With DFT-PBE, we obtain for Be3PBi (Pmm2) a volume of 16.5 Å³/atom.
With HSE03, we obtain for a (1 1 0) slab of Li3As (lithium arsenide) (Fm-3m) (10.8 Å slab) a calculated band gap of 1.44 eV.
With DFT-PBE, we obtain for rutile-type silica a volume of 8.0 Å³/atom. Experimentally, it has a volume of 7.75 Å³/atom (diffraction).
With SevenNet-l3i5 (machine-learned potential), we obtain for MgCdZnO3 (Cm) a formation energy of -1.66 eV/atom.
Calculations on the (11-20) surface of Al2NP (P3m1) (5.2 Å film) with DFT-HSE06 yield a calculated band gap of 2.36 eV.
With DFT-r2SCAN, we obtain for Si4C3Ge (P-4m2) a density of states within about 0.4 eV of the Fermi level of 0.138 states/eV per atom.
With DFT (LDA), we obtain for a (0 1 0) slab of Li2ScBiS4 (C2/m) (5.7 Å slab) (remark: doubtful: it includes the strain energy of another functional's geometry) a surface energy of 1.08 J/m2.
With DFT-HSE06, we obtain for an ultrathin sheet of Zr2SnPtS8 (C2/m) (number of layers: 2) a calculated smallest direct gap of 1.923 eV.
Calculations on a (0 1 0) slab of BaN2 (barium pernitride) (C2/c) (8.7 Å slab) with optB88-vdW yield a work function of 1.66 eV.
With rev-vdW-DF2, we obtain for a (0 1 0) slab of ordered Hf0.5Ti0.5O2 (P21212) (10.1 Å slab) an electron affinity of 4.17 eV.
Calculations on a (1 0 0) slab of Ni2InSb (Pmn21) (7.7 Å slab) with DFT-PBE yield a calculated band gap of 0.00 eV.
Calculations on a (11-20) slab of RuIr (R-3m) (4.0 Å slab) with DFT-r2SCAN yield a work function of 4.61 eV.
Calculations on an ultrathin sheet of ordered ScSbS1.5Te1.5 (Cm) (layer number N = 1) with rev-vdW-DF2 (remark: doubtful) yield an ionization potential of 5.62 eV.
Calculations on ordered Hf0.5Zr0.5SiO4 (I-4m2) with DFT-PBE (remark: doubtful: it includes the strain energy of another functional's geometry) yield an energy of mixing from HfSiO4 and ZrSiO4 in the I41/amd structure of 0.007 meV/atom.
With MS2, we obtain for the (0001) surface of hexagonal WSi2 (P6222) (4.4 Å film) a work function of 4.45 eV. In experiments on WSi2 (I4/mmm), the work function is 4.62 eV.
Calculations on Mn2IrAu (P4/mmm) with MACE-MPA-0 (machine-learned potential) (remark: not the ground state) yield a volume of 15.4 Å³/atom.
Calculations on Sc substituting for Zr (site 1 of 2) in Hf3Zr2S5Te5 (P3m1) (25% Sc) with optB88-vdW yield a density of states within about 0.4 eV of the Fermi level of 0.241 states/eV per atom.
With optB88-vdW, we obtain for a (1 1 0) slab of zinc-blende Si0.5Ge0.5 (H-terminated 7.9 Å slab) (remark: doubtful: it includes the strain energy of another functional's geometry) a surface energy relative to the bulk and H2 molecules of 0.266 J/m².
With DFT (LDA), we obtain for a (0 0 1) slab of wolframite-type scandium tantalate (10.1 Å slab) an electron affinity of 3.79 eV.
With DFT-PBEsol, we obtain for the (10-10) surface of AgRhO2 (P63/mmc) (7.9 Å film) an electron affinity of 4.60 eV.
With r2SCAN+D3(BJ)-ATM, we obtain for B at the C position in Ti3AlC (R-3m) (sublattice concentration 1/7) a density of states within about 0.4 eV of the Fermi level of 0.604 states/eV per atom.
With AM05, we obtain for Co at the Li position in rock-salt lithium hydride (sublattice concentration 1/27) a net spin moment of the cell of 2 μB and a largest spin moment on one atom of 1.450 μB.
Calculations on ordered W0.5Mo0.5N (P-6m2) with DFT-PBEsol yield a lattice constant a of 2.844 Å, a lattice constant c of 5.707 Å, a density of 12.78 g/cm³, a mean distance to the nearest neighbour of 2.163 Å and a shortest distance between two atoms of 2.150 Å.
With DFT-r2SCAN, we obtain for a neutral Hg-on-Te antisite in Hg2ZnTeS2 (Cm) (30-atom cell, from the pure elements) (remark: doubtful) a formation energy of 2.34 eV.